Calculated properties

r2SCAN gives nickel monoaluminide(101̄0) (R3̄m, rhombohedral) (4.7 Å thin film) a work function φ of 4.38 eV. As measured, NiAl (CsCl structure (B2), Pm-3m) has a work function of 4.81 eV ((110) face, photoemission low-energy cutoff).
PBE predicts that Sn₂Si₂Ge₃C(010) (Cm, monoclinic) (7.8 Å thin film) has an E_surf of 0.39 J/m^2.
r2SCAN predicts that Sb substituting for Si (site 5 of 5) in Si4C (I-4m2) (2.5% Sb) has an electronic density of states near the Fermi level (within about 0.4 eV) of 0.081 states/eV per atom.
SCAN predicts that columbium carbide(110) (F4̄3m, cubic) (10.2 Å thin film) (remark: doubtful: it includes the strain energy of another functional's geometry) has an E_surf of 2.16 J/m^2. In the lab, NbC (Fm-3m) shows a mean surface energy of 2.35 J/m².
PBE gives a palladium atom occupying a nickel lattice site (Pd_Ni) in PtNiSi₂ (Pmc2₁, orthorhombic) (sublattice concentration 1/8) an a-axis lattice constant of 3.500 Å, a cell parameter along the b axis of 5.882 Å, a unit-cell parameter c of 5.426 Å, an average distance from the impurity site to the 10 nearest atoms of 2.621 Å and an atomic volume change ΔΩ/Ω0 of 1.406 %.
PBE gives BiYO3 (P3m1) a cell volume per atom of 14.9 Å3/atom.
PBEsol predicts that a 2D sheet of TiSSe (P3m1, trigonal) (N = 2 layers) has an electronic density of states near the Fermi level (within about 0.2 eV) of 0.247 states/eV per atom.
PBE gives TiCrSb₂(112̄0) (P3̄m1, trigonal) (4.0 Å thin film) a theoretical band gap Eg of 0.00 eV.
LAK predicts that CsK3P2O6F2 (Pmn21) (remark: doubtful: it includes the strain energy of another functional's geometry) has a K₂PO₃F–Cs₂PO₃F mixing energy (Pnma endmembers as reference) of 29.53 meV atom⁻¹.
PET-OMat-S+D3(BJ) (machine-learned potential) gives a neutral cadmium monovacancy (V_Cd) in cubic perovskite caesium cadmium fluoride (Pm3̄m, cubic) (40-atom host supercell, chemical potentials taken from the elemental phases) a defect formation energy of 6.78 eV.
r2SCAN+D3(BJ) predicts that antifluorite dilithium telluride(311) (11.8 Å thin film) (remark: doubtful: it includes the strain energy of another functional's geometry) has an E_surf of 0.72 J/m^2.
PBEsol gives NbSiC₂ (R3m, rhombohedral) a theoretical band gap Eg of 0.00 eV.